DFT results

ZnTl2SnSb4 in No. 121 by MACE-MPA-0 (machine-learned potential) => polycrystalline shear modulus in the Voigt-Reuss-Hill approximation 12.64 GPa, E_VRH 34.42 GPa, single-crystal elastic constant C11 51.40 GPa, single-crystal elastic constant C12 35.58 GPa, single-crystal elastic constant C13 36.59 GPa, single-crystal elastic constant C33 51.96 GPa
RbIrF6 in No. 166 by DFT (PBEsol) => polycrystalline shear modulus in the Voigt-Reuss-Hill approximation 6.36 GPa, E_VRH 16.68 GPa, single-crystal elastic constant C11 26.93 GPa, single-crystal elastic constant C12 12.37 GPa, single-crystal elastic constant C13 6.68 GPa, single-crystal elastic constant C33 27.60 GPa
RuCuAl6 in No. 225 by r2SCAN meta-GGA => polycrystalline shear modulus in the Voigt-Reuss-Hill approximation 39.34 GPa, E_VRH 107.5 GPa, single-crystal elastic constant C11 217.3 GPa, single-crystal elastic constant C12 92.82 GPa, single-crystal elastic constant C44 28.68 GPa, Poisson's ratio (Voigt–Reuss–Hill average) 0.367
Zr3FeRh2 in No. 123 by SevenNet-0 (machine-learned potential) (remark: doubtful: it relaxed to a cell whose proportions differ from the given one's by over 8%) => polycrystalline shear modulus in the Voigt-Reuss-Hill approximation 23.97 GPa, E_VRH 68.49 GPa, single-crystal elastic constant C11 174.5 GPa, single-crystal elastic constant C12 146.0 GPa, single-crystal elastic constant C13 149.9 GPa, single-crystal elastic constant C33 212.0 GPa
MgTaPt2 in No. 123 by PET-OMat-S (machine-learned potential) => polycrystalline shear modulus in the Voigt-Reuss-Hill approximation 80.21 GPa, E_VRH 204.9 GPa, single-crystal elastic constant C11 272.3 GPa, single-crystal elastic constant C12 80.91 GPa, single-crystal elastic constant C13 113.5 GPa, single-crystal elastic constant C33 220.7 GPa
Lu2Rh3Ge in No. 166 by MACE-MPA-0 (machine-learned potential) => polycrystalline shear modulus in the Voigt-Reuss-Hill approximation 55.94 GPa, E_VRH 148.9 GPa, single-crystal elastic constant C11 237.6 GPa, single-crystal elastic constant C12 95.13 GPa, single-crystal elastic constant C13 102.4 GPa, single-crystal elastic constant C33 250.5 GPa
MgGeN2 in No. 166 by PET-OMat-S+D3(BJ) (machine-learned potential) => polycrystalline shear modulus in the Voigt-Reuss-Hill approximation 155.0 GPa, E_VRH 361.4 GPa, single-crystal elastic constant C11 441.2 GPa, single-crystal elastic constant C12 99.30 GPa, single-crystal elastic constant C13 27.38 GPa, single-crystal elastic constant C33 436.0 GPa
SbNSe in No. 14 by rVV10 (remark: doubtful: the cell may not be fully relaxed) => polycrystalline shear modulus in the Voigt-Reuss-Hill approximation 4.49 GPa, E_VRH 11.35 GPa
W2TiAl in No. 131 by PET-OMAD-S (machine-learned potential) => polycrystalline shear modulus in the Voigt-Reuss-Hill approximation 89.22 GPa, E_VRH 232.1 GPa, single-crystal elastic constant C11 366.0 GPa, single-crystal elastic constant C12 110.1 GPa, single-crystal elastic constant C13 115.8 GPa, single-crystal elastic constant C33 332.6 GPa
HfSiO4 in No. 141 by r2SCAN meta-GGA => polycrystalline shear modulus in the Voigt-Reuss-Hill approximation 117.8 GPa, E_VRH 304.2 GPa, single-crystal elastic constant C11 460.8 GPa, single-crystal elastic constant C12 74.10 GPa, single-crystal elastic constant C13 158.6 GPa, single-crystal elastic constant C33 506.4 GPa [experimental value: Young's modulus = 297 GPa (powder, nanoindentation)]
MgBeGe2As4 in I-4 by PET-OMAD-S (machine-learned potential) => polycrystalline shear modulus in the Voigt-Reuss-Hill approximation 30.66 GPa, E_VRH 78.86 GPa, single-crystal elastic constant C11 88.23 GPa, single-crystal elastic constant C12 47.66 GPa, single-crystal elastic constant C13 47.61 GPa, single-crystal elastic constant C33 90.79 GPa
Fe6Pt4NiPd in No. 139 by EAM (force field) => polycrystalline shear modulus in the Voigt-Reuss-Hill approximation 52.39 GPa, E_VRH 143.2 GPa, highest Γ-point phonon frequency of the simulation cell 247.9 cm⁻¹, mixing energy relative to Fe3Pt2Pd and Fe3Pt2Ni in the P4/mmm structure 8.541 meV per atom, Poisson's ratio (Voigt–Reuss–Hill average) 0.366, polycrystalline longitudinal elastic wave velocity v_l 4.218 km/s
GaAl2B2N5 in No. 44 by PET-OMAD-S (machine-learned potential) => polycrystalline shear modulus in the Voigt-Reuss-Hill approximation 153.6 GPa, E_VRH 381.3 GPa, Poisson's ratio (Voigt–Reuss–Hill average) 0.242, empirically estimated Vickers hardness 23.19 GPa, polycrystalline longitudinal elastic wave velocity v_l 10.43 km/s, polycrystalline transverse sound velocity 6.087 km/s
MgV4AlC2 in No. 187 by MACE-MPA-0 (machine-learned potential) => polycrystalline shear modulus in the Voigt-Reuss-Hill approximation 82.22 GPa, E_VRH 209.3 GPa, single-crystal elastic constant C11 274.2 GPa, single-crystal elastic constant C12 103.3 GPa, single-crystal elastic constant C13 97.35 GPa, single-crystal elastic constant C33 239.8 GPa
HfRuC in No. 189 by PET-OMAD-S (machine-learned potential) => polycrystalline shear modulus in the Voigt-Reuss-Hill approximation 156.0 GPa, E_VRH 392.1 GPa, single-crystal elastic constant C11 471.3 GPa, single-crystal elastic constant C12 151.9 GPa, single-crystal elastic constant C13 182.8 GPa, single-crystal elastic constant C33 440.4 GPa
Pb2LaS3 in P-3m1 by PET-OMat-S (machine-learned potential) => polycrystalline shear modulus in the Voigt-Reuss-Hill approximation 4.72 GPa, E_VRH 13.45 GPa, single-crystal elastic constant C11 42.74 GPa, single-crystal elastic constant C12 33.61 GPa, single-crystal elastic constant C13 27.22 GPa, single-crystal elastic constant C33 28.91 GPa
Al4NP3 in Amm2 by GFN1-xTB (tight binding) => polycrystalline shear modulus in the Voigt-Reuss-Hill approximation 34.59 GPa, E_VRH 89.45 GPa, Poisson's ratio (Voigt–Reuss–Hill average) 0.293, empirically estimated Vickers hardness 5.223 GPa, polycrystalline longitudinal elastic wave velocity v_l 7.161 km/s, polycrystalline transverse sound velocity 3.875 km/s
B8P5Sb3 in No. 6 by PET-OMAD-S (machine-learned potential) => polycrystalline shear modulus in the Voigt-Reuss-Hill approximation 107.2 GPa, E_VRH 255.0 GPa, Poisson's ratio (Voigt–Reuss–Hill average) 0.190, empirically estimated Vickers hardness 16.19 GPa, polycrystalline longitudinal elastic wave velocity v_l 7.794 km/s, polycrystalline transverse sound velocity 4.824 km/s
Si4GeSn3 in Cmm2 by HSE06 hybrid DFT => polycrystalline shear modulus in the Voigt-Reuss-Hill approximation 45.45 GPa, E_VRH 111.7 GPa, Poisson's ratio (Voigt–Reuss–Hill average) 0.229, empirically estimated Vickers hardness 6.862 GPa, polycrystalline longitudinal elastic wave velocity v_l 5.413 km/s, polycrystalline transverse sound velocity 3.209 km/s
CaIn4Sb2 in No. 12 by PET-MAD-S 1.6 (machine-learned potential) => polycrystalline shear modulus in the Voigt-Reuss-Hill approximation 12.01 GPa, E_VRH 32.41 GPa, highest Γ-point phonon frequency of the simulation cell 186.3 cm⁻¹, Poisson's ratio (Voigt–Reuss–Hill average) 0.349, polycrystalline longitudinal elastic wave velocity v_l 2.846 km/s, polycrystalline transverse sound velocity 1.372 km/s
Hg3In3As2PSe3 in No. 8 by DFT (PBEsol) => polycrystalline shear modulus in the Voigt-Reuss-Hill approximation 20.76 GPa, E_VRH 55.30 GPa, highest Γ-point phonon frequency of the simulation cell 311.4 cm⁻¹, mixing energy relative to HgInAsSe and HgInPSe in the R3m structure 0.115 meV per atom, Poisson's ratio (Voigt–Reuss–Hill average) 0.332, polycrystalline longitudinal elastic wave velocity v_l 3.496 km/s
Mo3Bi in No. 223 by PET-OMAD-S (machine-learned potential) => polycrystalline shear modulus in the Voigt-Reuss-Hill approximation 82.04 GPa, E_VRH 218.0 GPa, single-crystal elastic constant C11 375.7 GPa, single-crystal elastic constant C12 130.0 GPa, single-crystal elastic constant C44 62.28 GPa, Poisson's ratio (Voigt–Reuss–Hill average) 0.329
YScAlN3 in No. 156 by N12 => polycrystalline shear modulus in the Voigt-Reuss-Hill approximation 120.6 GPa, E_VRH 302.6 GPa, single-crystal elastic constant C11 370.7 GPa, single-crystal elastic constant C12 133.7 GPa, single-crystal elastic constant C13 100.6 GPa
ScTiRe4 in No. 216 by PET-OMat-S (machine-learned potential) => polycrystalline shear modulus in the Voigt-Reuss-Hill approximation 43.98 GPa, E_VRH 124.2 GPa, single-crystal elastic constant C11 263.0 GPa, single-crystal elastic constant C12 218.9 GPa, single-crystal elastic constant C44 69.57 GPa, Poisson's ratio (Voigt–Reuss–Hill average) 0.411
Sr3CaN4H2 in No. 1 by PET-OMat-S (machine-learned potential) => polycrystalline shear modulus in the Voigt-Reuss-Hill approximation 23.25 GPa, E_VRH 59.16 GPa, highest Γ-point phonon frequency of the simulation cell 1245 cm⁻¹, mixing energy relative to Sr2N2H and Ca2N2H in the C2/c structure 6.844 meV per atom, Poisson's ratio (Voigt–Reuss–Hill average) 0.272, polycrystalline longitudinal elastic wave velocity v_l 4.644 km/s
MgHg2WN4 in No. 121 by DFT (PBEsol) => polycrystalline shear modulus in the Voigt-Reuss-Hill approximation 30.12 GPa, E_VRH 83.61 GPa, single-crystal elastic constant C11 159.3 GPa, single-crystal elastic constant C12 103.8 GPa, single-crystal elastic constant C13 106.4 GPa
Cd2HgBe2Se5 in No. 160 by SevenNet-0+D3(BJ) (machine-learned potential) => polycrystalline shear modulus in the Voigt-Reuss-Hill approximation 13.94 GPa, E_VRH 38.75 GPa, single-crystal elastic constant C11 75.62 GPa, single-crystal elastic constant C12 47.28 GPa, single-crystal elastic constant C13 44.18 GPa, single-crystal elastic constant C33 112.8 GPa
Sr4CdAg3In4 in Pm by SevenNet-0 (machine-learned potential) => polycrystalline shear modulus in the Voigt-Reuss-Hill approximation 12.33 GPa, E_VRH 33.05 GPa, highest Γ-point phonon frequency of the simulation cell 111.9 cm⁻¹, mixing energy relative to SrAgIn and SrCdIn in the Imm2 structure -3.866 meV per atom, Poisson's ratio (Voigt–Reuss–Hill average) 0.340, polycrystalline longitudinal elastic wave velocity v_l 2.910 km/s
Ti2TaMo3 in No. 65 by PET-OMAD-S (machine-learned potential) => polycrystalline shear modulus in the Voigt-Reuss-Hill approximation 29.54 GPa, E_VRH 83.93 GPa, Poisson's ratio (Voigt–Reuss–Hill average) 0.421, polycrystalline longitudinal elastic wave velocity v_l 4.648 km/s, polycrystalline transverse sound velocity 1.721 km/s, Θ_D (elastic) 232.5 K
Cd3HgS2Se2 in No. 160 by DFT-LDA => polycrystalline shear modulus in the Voigt-Reuss-Hill approximation 16.66 GPa, E_VRH 45.76 GPa, single-crystal elastic constant C11 87.78 GPa, single-crystal elastic constant C12 48.63 GPa, single-crystal elastic constant C13 43.62 GPa, single-crystal elastic constant C33 93.29 GPa
HgPbSe in No. 156 by DFT (PBEsol) => polycrystalline shear modulus in the Voigt-Reuss-Hill approximation 11.97 GPa, E_VRH 30.86 GPa, single-crystal elastic constant C11 45.08 GPa, single-crystal elastic constant C12 9.66 GPa, single-crystal elastic constant C13 20.09 GPa, single-crystal elastic constant C33 29.72 GPa
NbPt4 in No. 87 by MACE-MPA-0 (machine-learned potential) => polycrystalline shear modulus in the Voigt-Reuss-Hill approximation 89.60 GPa, E_VRH 240.4 GPa, single-crystal elastic constant C11 351.4 GPa, single-crystal elastic constant C12 199.2 GPa, single-crystal elastic constant C13 213.2 GPa, single-crystal elastic constant C33 326.3 GPa